DFT results

GaBNP in P-6m2, at p = 1 GPa / PBEsol+D3(BJ) / mean atomic volume 14 A^3/atom
cobalt nickel silicide CoNi3Si8 in Pmmm / PBEsol / mean atomic volume 13 A^3/atom
GeSb2SeTe3 in Imm2 / PBEsol / mean atomic volume 30 A^3/atom
Ti2NbVSi4 in Pmmm / PET-OMAD-S (machine-learned potential) / mean atomic volume 14 A^3/atom
TmHo2Co2Ge7 in Amm2 / PBE / mean atomic volume 18 A^3/atom
MoTaS3Te in P3m1 / rev-vdW-DF2 / mean atomic volume 21 A^3/atom
scandium gallium aluminum oxide ScGa2AlO6 in R3 / PBE / mean atomic volume 10 A^3/atom
indium aluminum antimonide InAl2Sb3 in P3m1, uniaxial strain ∥ [1-100]: +1.5% / PBE / mean atomic volume 32 A^3/atom
Si4GeSn3 in P2, uniaxial strain ∥ [010]: +1% / r²SCAN / mean atomic volume 26 A^3/atom
Nb5Hf3C2N6 in Amm2, (001) in-plane biaxial strain of +2% / r²SCAN / mean atomic volume 12 A^3/atom
In2TeSe in R3m / r2SCAN+rVV10 / mean atomic volume 33 A^3/atom
cadmium lead telluride CdPbTe2 in P3m1 / LDA / mean atomic volume 38 A^3/atom
calcium strontium titanium oxide CaSrTi2O6 in Pmm2, uniaxial strain ∥ [100]: +1.5% / PBE+U / mean atomic volume 12 A^3/atom
Ni-Cu-Sn compound Ni4Cu5Sn3 in P3m1 / SevenNet-0 (machine-learned potential) / mean atomic volume 14 A^3/atom
SiZr2GeO8 in Pmm2, at p = 2 GPa / SevenNet-l3i5+D3(BJ) (machine-learned potential) / mean atomic volume 10 A^3/atom
magnesium cadmium zinc oxide Mg2CdZn3O6 in P3m1, (11-20) in-plane biaxial strain of -2.4% / PBEsol / mean atomic volume 10 A^3/atom
Co2GeSi in P2_1, uniaxial strain ∥ [100]: +1.5% / MACE-MPA-0+D3(BJ) (machine-learned potential) / mean atomic volume 11 A^3/atom
CuAu-ordered InGaSb2 / AM05 / mean atomic volume 32 A^3/atom
sodium potassium scandium fluoride Na2KScF6 in Fm-3m / PET-MAD-S 1.6 (machine-learned potential) / mean atomic volume 17 A^3/atom
simple cubic antimony / SCAN / mean atomic volume 29 A^3/atom; vs observed: volume 31.55 Å³/atom (diffraction)
iron nickel oxide Fe5NiO8 in R-3m / CHGNet 0.3.0 (machine-learned potential) (remark: not the ground state) / mean atomic volume 11 A^3/atom
Ni2PtGeSi2 in Pmm2, at p = 8 GPa / r²SCAN / mean atomic volume 13 A^3/atom
gallium aluminum phosphide Ga3AlP4 in Cm / SevenNet-0 (machine-learned potential) / mean atomic volume 21 A^3/atom
CuGaW2O8 in C2/c / PET-MAD-S 1.6 (machine-learned potential) / mean atomic volume 11 A^3/atom
B2 nickel monoaluminide in Pm-3m, (110) in-plane biaxial strain of +0.8% / PBE / mean atomic volume 12 A^3/atom; vs observed: unstrained NiAl (Pm-3m): volume 11.96 Å³/atom (diffraction)
Hf2ZrTiO8 in I-42m, +1.6% uniaxial strain along [100] / PET-OMAD-S (machine-learned potential) / mean atomic volume 11 A^3/atom
strontium iridium manganese oxide Sr4IrMnO8 in P4/mmm / PBE+U / mean atomic volume 14 A^3/atom
FeCa2SbO6 in P2_1/m, at p = 1.5 GPa / PBE (remark: not the ground state) / mean atomic volume 12 A^3/atom
tin strontium titanium oxide SnSrTi2O6 in Fm-3m / PBEsol / mean atomic volume 12 A^3/atom
SiSn in Pmma / GFN1-xTB (tight binding) / mean atomic volume 27 A^3/atom
chromium iron palladium oxide Cr3Fe2PdO8 in C2/m / PBE+U / mean atomic volume 11 A^3/atom
Mg2SiO4 (magnesium orthosilicate) in P6_3mc / MACE-MPA-0 (machine-learned potential) / mean atomic volume 11 A^3/atom; vs observed: Mg2SiO4 (Pnma): volume 10.37 Å³/atom (295 K, diffraction)